Computed values

tetragonal ordered Hf0.25Zr0.5Ti0.25O2 (I-42m, no. 121), biaxial ε_∥ = -3%, (110) plane by DFT-PBEsol -> calculated min. direct gap 3.428 eV
4H diamond (C) (P63/mmc), +1.6% uniaxial strain along [0001] by PET-OMat-S (machine-learned potential) -> cell volume per atom 5.8 Å3/atom; vs expt.: unstrained C (Fd-3m): volume 5.67 Å³/atom (293 K, diffraction)
α-molybdenum disilicide (I4/mmm, no. 139), biaxial ε_∥ = +0.75%, (110) plane by DFT-PBE -> unit-cell parameter a 3.224 Å, c 7.928 Å, crystal density 6.132 g/cm^3, avg. NN distance r_NN 2.613 Å, minimum first-shell distance around Mo 2.617 Å, first-shell Mo bond distance (max.) 2.659 Å; vs expt.: unstrained MoSi2 (C11b, I4/mmm): a = 3.19, c = 7.83 Å; unstrained MoSi2 (I4/mmm): density 6.1 g/cm³
PbSiC2 (P63mc) by GW (G0W0@PBE) -> calculated min. direct gap 1.476 eV
monoclinic hafnium tetrachloride (HfCl4) (P2/c, no. 13) by HSE06@PBE -> calculated bandgap 5.45 eV
trigonal Ga3Sc2AlPN5 (P3, no. 143), biaxial ε_∥ = +3%, (11-20) plane by DFT-PBEsol -> cell volume per atom 13.7 Å3/atom
rhombohedral Sb (R-3m), -2.25% uniaxial strain along [1-100] by WC (remark: without LO-TO splitting) -> highest Γ-point phonon frequency 141 cm-1; vs expt.: unstrained Sb (rhombohedral beta-antimony, R-3m): highest zone-centre phonon 150.1 cm⁻¹ (Raman microscopy)
Na2Al2SiSn (P4mm) by DFT (LDA) (remark: doubtful) -> density of states N(E) averaged over approximately E_F ± 0.2 eV 0.183 states/eV per atom
rhombohedral ordered Na0.5Li0.5NbO3 (R3, no. 146), biaxial ε_∥ = -1%, (0001) plane by DFT-PBEsol -> calculated bandgap 3.16 eV
tetragonal TiTaO4 (P-42_1m, no. 113), biaxial ε_∥ = -1.5%, (001) plane by SCAN -> calculated bandgap 0.20 eV
2H-barium manganite (P6_3/mmc, no. 194) by rSCAN (remark: not the ground state) -> net magnetic moment μ 0.60 μB per atom
monoclinic ordered WGe0.5Si1.5 (Cm, no. 8), biaxial ε_∥ = -2.4%, (001) plane by AM05 -> density of states N(E) averaged over approximately E_F ± 0.2 eV 0.119 states/eV per atom
monoclinic Hf2TiCN2 (Pm, no. 6) by DFT-PBEsol -> cell volume per atom 11.0 Å3/atom
hexagonal KSr2AsI2 (P-6m2, no. 187) by rSCAN -> average electron effective mass 0.26 mₑ
Mn3PtAs (P-4m2) by DFT (r2SCAN) -> cell volume per atom 19.7 Å3/atom
trigonal ZrSiC2 (P3m1, no. 156) by DFT (r2SCAN) -> crystal density 4.458 g/cm^3, avg. NN distance r_NN 1.991 Å, unit-cell parameter a 3.318 Å, c 11.20 Å, average distance from the Zr site to its 4 nearest neighbors 2.144 Å